formula & space group & system & theory & remark & result & measured \\
\hline
rhombohedral Cs$_3$Au$_3$P$_2$ & No. 166 & - & HSE06 hybrid DFT & - & calculated least direct gap 1.91 eV & - \\
tetragonal Cu₂CeGe₂ & I4/mmm & - & DFT (PBE) & - & largest atomic moment 0.65 μB; magnetisation 0.00 T; size of the spin polarisation at Fermi level 0.0 %; lead of parallel spins over the best other order -7 meV per magnetic atom & ordered moment = 0.74 μB (ThCr2Si2 type, for Ce) \\
tetragonal PrFe$_2$Si$_2$ & No. 139 & compare: elements & DFT (PBEsol) & 4f moments left out & largest moment on an atom in PBEsol 0.00 μB & - \\
monoclinic LiVP$_2$O$_7$ & No. 4 & - & r²SCAN+U & - & volume 11.8 Å³/atom & - \\
monoclinic CuPO$_4$ & No. 15 & - & r2SCAN meta-GGA & - & formation energy -1.59 eV/atom & - \\
monoclinic Ni$_2$VO$_4$ & No. 10 & - & HSE06 hybrid DFT & - & calculated band gap 1.94 eV & - \\
cubic TaRu$_2$B & No. 225 & - & r2SCAN meta-GGA & - & formation energy -0.09 eV/atom & - \\
monoclinic KNi$_3$As$_2$ & No. 12 & - & the learned potential PET-OMATPES, at its own relaxed structure and not DFT's & - & volume, as a learned potential alone relaxes it 17.63 Å³ per atom; formation energy, as a learned potential alone relaxes it -0.379 eV per atom; energy above rivals, as a learned potential alone relaxes it 15 meV per atom & - \\
YUB8 & Cmmm & - & r2SCAN meta-GGA & - & density 6.78 g/cm³; energy above competing phases 11 meV/atom; cohesive energy 6.51 eV/atom; states at Fermi level 0.19 per eV per atom & - \\
cubic Nb$_7$Sn & No. 229 & - & DFT (PBE) & - & shear modulus 59 GPa; Young's modulus 159 GPa & - \\
orthorhombic YNiPb & No. 62 & - & r2SCAN meta-GGA & - & net magnetic moment 0.00 μB/atom & - \\
tetragonal CaGd$_2$InN & No. 123 & - & r2SCAN meta-GGA & - & bulk modulus 77 GPa & - \\
orthorhombic ordered Sn$_{0.5}$Ge$_{0.5}$S & No. 26 & - & r²SCAN+rVV10 & - & net magnetic moment 0.00 μB/atom & - \\
monoclinic Cs$_{13}$Fe$_2$O$_5$ & No. 3 & - & r2SCAN meta-GGA & - & net magnetic moment 0.01 μB/atom & - \\
hexagonal EuRh$_3$B$_2$ & No. 191 & - & r2SCAN meta-GGA & - & density 10.03 g/cm³; energy above competing phases -13 meV/atom; cohesive energy 5.82 eV/atom; states at Fermi level 0.42 per eV per atom & - \\
rhombohedral Li$_2$YRh$_3$O$_8$ & No. 166 & - & r2SCAN meta-GGA & the magnetic order is undecided & net magnetic moment 0.00 μB/atom & - \\
orthorhombic Ti$_3$MoSi$_8$ & No. 21 & - & r2SCAN meta-GGA & - & volume 13.8 Å³/atom & - \\
trigonal LaYAg$_2$Te$_4$ & No. 164 & - & HSE06 hybrid DFT & - & calculated band gap 1.07 eV & - \\
cubic RhSb$_3$ & No. 204 & - & r2SCAN meta-GGA & - & density 7.70 g/cm³; energy above competing phases -65 meV/atom; cohesive energy 3.71 eV/atom & density = 7.96 g/cm³ (CoAs3 type, bracketed value, consistent with X-ray cell) \\
triclinic Ga$_6$P$_7$H$_3$ & No. 1 & - & HSE06 hybrid DFT & - & calculated least direct gap 2.59 eV & - \\
CeNi2B2N & I4/mmm & - & r2SCAN meta-GGA & - & net magnetic moment 0.06 μB/atom & - \\
triclinic Rb$_4$SnO$_4$ & No. 2 & - & r2SCAN meta-GGA & - & density 4.29 g/cm³; energy above competing phases -77 meV/atom; cohesive energy 3.58 eV/atom & - \\
CrVO$_4$-III & - & - & r²SCAN+rVV10 & - & volume 11.3 Å³/atom & volume = 11.38 Å³/atom (diffraction) \\
tetragonal Ba$_2$AgTeO$_6$ & No. 87 & - & r2SCAN meta-GGA & - & density 6.84 g/cm³; energy above competing phases -7 meV/atom; cohesive energy 4.51 eV/atom & - \\